formula, space group, system, experiment, functional, result
GePt6Si2, "P-6, No. 174", -, -, r²SCAN, cell parameter a 6.535 angstrom; cell parameter along the c axis 3.616 angstrom; density ρ 16.13 g/cm3; average nearest-neighbour interatomic distance 2.457 angstrom
Ga3AlN4, Pm, -, -, GGA-PBEsol, cell parameter a 5.141 angstrom; cell length b 3.164 angstrom; cell parameter along the c axis 5.477 angstrom; density ρ 5.446 g/cm3; average nearest-neighbour interatomic distance 1.918 angstrom; β (conventional cell) 90.04 deg
Ge2Sc2Te5, "P-3m1, No. 164", -, -, rev-vdW-DF2, cell parameter a 4.169 angstrom; cell parameter along the c axis 17.06 angstrom; density ρ 5.647 g/cm3; average nearest-neighbour interatomic distance 2.916 angstrom
AlAs3Ga2, "Imm2, No. 44", (001) plane strained biaxially by +1.5%, -, r²SCAN, cell parameter a 4.074 angstrom; cell length b 12.21 angstrom; cell parameter along the c axis 5.589 angstrom; density ρ 4.672 g/cm3; average nearest-neighbour interatomic distance 2.467 angstrom; shortest Al–X distance (X in the first shell) 2.466 angstrom
Fe2Ni3PdPt2, "Pmm2, No. 25", "ε_[001] = -4.5%, uniaxial", -, GGA-PBEsol, cell parameter a 3.701 angstrom; cell length b 3.771 angstrom; cell parameter along the c axis 7.100 angstrom; density ρ 13.15 g/cm3; average nearest-neighbour interatomic distance 2.535 angstrom; shortest Ni–X distance (X in the first shell) 2.511 angstrom
zinc-blende gallium mononitride, -, "ε_[111] = -1.5%, uniaxial", "unstrained GaN (cubic, F-43m): a = 4.5 Å; unstrained GaN (zincblende, F-43m): density = 6.095 g/cm³", GGA-PBE, cell parameter a 4.535 angstrom; density ρ 5.965 g/cm3; average nearest-neighbour interatomic distance 1.954 angstrom; shortest Ga–X distance (X in the first shell) 1.954 angstrom; first-shell Ga bond distance (max.) 1.967 angstrom; average lateral strain 0.266 %
GeSi2, "C2/m, No. 12", (001) plane strained biaxially by -3%, -, GGA-PBEsol, cell parameter a 19.64 angstrom; cell length b 3.783 angstrom; cell parameter along the c axis 6.820 angstrom; density ρ 3.562 g/cm3; average nearest-neighbour interatomic distance 2.331 angstrom; shortest Ge–X distance (X in the first shell) 2.356 angstrom
Ba3FeO4F, I4/mcm, -, -, PBE+U, cell parameter a 7.289 angstrom; cell parameter along the c axis 11.92 angstrom
AlRu5Ta2Ti2, "Amm2, No. 38", "ε_[001] = -2%, uniaxial", -, r²SCAN, cell parameter a 3.121 angstrom; cell length b 4.400 angstrom; cell parameter along the c axis 21.37 angstrom; density ρ 11.20 g/cm3; average nearest-neighbour interatomic distance 2.621 angstrom; shortest Ru–X distance (X in the first shell) 2.585 angstrom
CaCo2O4, Pnma, +1% uniaxial strain along [100], "CaCo2O4 (Pnma): a = 8.789, b = 2.901, c = 10.282 Å (powder X-ray diffraction, on the paper's own axes)", r²SCAN, cell parameter a 8.868 angstrom; cell length b 2.902 angstrom; cell parameter along the c axis 10.23 angstrom; density ρ 5.599 g/cm3; average nearest-neighbour interatomic distance 1.972 angstrom; shortest Ca–X distance (X in the first shell) 2.325 angstrom
Ge2Ni2O8Sr, "P-3c1, No. 165", -, -, PBE+U, cell parameter a 5.425 angstrom; cell parameter along the c axis 15.93 angstrom
MgO6PtSr3, "R-3c, No. 167", -, "a = 9.643, c = 11.111 Å (293 K, diffraction)", LDA, cell parameter a 9.477 angstrom; cell parameter along the c axis 11.01 angstrom; density ρ 6.726 g/cm3; average nearest-neighbour interatomic distance 2.136 angstrom; shortest Mg–X distance (X in the first shell) 2.139 angstrom; first-shell Mg bond distance (max.) 2.139 angstrom